Computed values

Formula  Symmetry  Case  experimental value  Theory  Remark  Result
tetragonal InAg  P4/mmm  +3.6% isotropic strain within the (001) plane  -  PW91  -  DOS near E$_{F}$ (about ±0.2 eV) 0.353 states/eV per atom
alpha-Co  P6$_{3}$/mmc  -  bulk modulus = 191 GPa  EAM (force field)  -  bulk modulus B 195 GPa
hexagonal ordered W$_{0.5}$Mo$_{0.5}$Se$_{2}$  P-6m2  +2.25% isotropic strain within the (0001) plane  W0.5Mo0.5Se2 (monolayer, P63/mmc): optical gap = 1.65 eV (monolayer, 12 K, photoluminescence)  PBE+D3(BJ)  -  theoretical bandgap 0.7 eV
trigonal ordered WS$_{0.5}$Se$_{1.5}$  P3m1  -  -  r2SCAN  doubtful: it includes the strain energy of another functional's geometry  ΔE$_{f}$ -0.7 eV per atom
rhombohedral RhMo  R-3m  -1% isotropic strain within the (0001) plane  -  WC  -  DOS near E$_{F}$ (about ±0.2 eV) 0.891 states/eV per atom; Fermi-surface average of v$_{F}$ 6.100 10⁵ m/s
demicheleite-(Cl) (BiSCl)  Pnma  -  volume = 25.79 Å³/atom (diffraction)  SevenNet-0+D3(BJ) (machine-learned potential)  -  atomic volume 25 Å³/atom
trigonal Pt$_{2}$Co$_{2}$SiGe  P3m1  -  -  PET-OMat-S (machine-learned potential)  -  elastic stiffness c44 62.00 GPa
orthorhombic Be$_{3}$HgCdSe$_{5}$  Imm2  +2.4% uniaxial strain parallel to [100]  -  PW91  -  theoretical minimum direct band gap 1.123 eV
Sn3SiO8  P2/m  -  -  GW (G0W0@PBE)  -  theoretical minimum direct band gap 3.173 eV
cubic SnCoAg$_{2}$  Fm-3m  -  -  MACE-MPA-0 (machine-learned potential)  -  elastic stiffness c11 84.01 GPa; elastic stiffness c12 102.7 GPa; elastic stiffness c44 44.79 GPa
zinc blende GaAs  -  +2% (001) biaxial strain, out-of-plane dimension fixed  -  PBE  -  strain energy 7.789 meV atom⁻¹; average in-plane stress (σ$_{xx}$ + σ$_{yy}$)/2 (tensile > 0) 2.537 GPa
tetragonal Si$_{2}$CGe  I-42d  -0.75% isotropic strain within the (100) plane  -  PBE0@PBE  -  theoretical bandgap 1.6 eV
cubic ordered InAs$_{0.25}$Sb$_{0.75}$  P-43m  with the lattice vectors of Ga$_{4}$AsSb$_{3}$  -  PBEsol  without LO-TO splitting  maximum zone-center phonon frequency (no LO-TO splitting) 263 1/cm
trigonal ScGe$_{2}$SbS$_{5}$  P3m1  -  -  rev-vdW-DF2  -  theoretical minimum direct band gap 0.833 eV
trigonal ordered WS$_{1.25}$Se$_{0.75}$  P3m1  -2% isotropic strain within the (0001) plane  -  PBE+D3(BJ)  -  (0001) out-of-plane strain 0.699 %
rhombohedral FeY$_{2}$NaO$_{6}$  R-3  +1.5% uniaxial strain parallel to [0001]  -  PBEsol+U  doubtful  reciprocal of the direction-averaged inverse hole effective mass 3.438 m_0